Computed values

ZrNi2Sb (Fm-3m) by SevenNet-0 (machine-learned potential) → volume per atom 16 Å³/atom
monoclinic Ba4RuAu (C2/m, #12) by HSE06 → volume per atom 45 Å³/atom
monoclinic ordered BeSnP1.5Sb0.5 (C2, #5) by HSE06 → volume per atom 21 Å³/atom
cubic MgSn3N (Pm-3m, #221) by PBEsol → volume per atom 21 Å³/atom
D022 niobium trialuminide by WC → volume per atom 16 Å³/atom
tetragonal RbMgLiTe2 (I-4m2, #119) by PET-MAD-S 1.6 (machine-learned potential) → volume per atom 32 Å³/atom
rhombohedral La2SiBr2 (R-3m, #166) by r2SCAN+rVV10 → volume per atom 33 Å³/atom
monoclinic BeZnSi2As4 (C2, #5) by PBEsol → volume per atom 20 Å³/atom
triclinic C12H8N2Te4 (P-1, #2), -1% biaxial strain in the (001) plane by rVV10 → volume per atom 13 Å³/atom
CrB-type nickel monoboride by PET-MAD-S 1.6 (machine-learned potential) → volume per atom 8 Å³/atom; vs observed: volume 8.02 Å³/atom (diffraction)
tetragonal NaZnBiSb (I4/mmm, #139) by PET-OMat-S (machine-learned potential) → volume per atom 28 Å³/atom
hexagonal LaCuAl (P-6m2, #187) by optB88-vdW → volume per atom 23 Å³/atom
cubic Li3Dy (Fm-3m, #225) by MACE-MPA-0 (machine-learned potential) → volume per atom 24 Å³/atom
orthorhombic CoNi3Ge2Si2 (Amm2, #38) by PBEsol → volume per atom 12 Å³/atom
orthorhombic NiCu3Al4 (Cmmm, #65) by r2SCAN → volume per atom 13 Å³/atom
antiperovskite Ba3SnO, -1.5% biaxial strain in the (001) plane by r2SCAN → volume per atom 32 Å³/atom; vs observed: unstrained Ba3SnO (Pm-3m): volume 32.34 Å³/atom (diffraction)
triclinic C14H10N4O4 (P-1, #2) by HSE06+D3 → volume per atom 11 Å³/atom; vs observed: volume 10.53 Å³/atom (298 K, diffraction)
K2O (Pnma) by r2SCAN → volume per atom 20 Å³/atom; vs observed: K2O (Fm-3m): volume 22.22 Å³/atom (diffraction)
B2 NiAl (Pm-3m) by EAM (force field) → volume per atom 11 Å³/atom; vs observed: volume 11.96 Å³/atom (diffraction)
rhombohedral Be3HgZn3Te7 (R3m, #160) by SevenNet-0 (machine-learned potential) → volume per atom 27 Å³/atom
K2Ag2CuPdS4 (Cm) by PBEsol (remark: doubtful: the cell's symmetry or starting geometry may have kept it from a lower structure) → volume per atom 20 Å³/atom
monoclinic Cr3Te2Se2 (C2/m, #12) by PET-OMat-S (machine-learned potential) → volume per atom 23 Å³/atom
orthorhombic ZrCo5NiGe6 (Cmm2, #35), +1% biaxial strain in the (010) plane by r2SCAN → volume per atom 13 Å³/atom
orthorhombic InB3N4 (Amm2, #38), -0.75% biaxial strain in the (010) plane by PBEsol → volume per atom 10 Å³/atom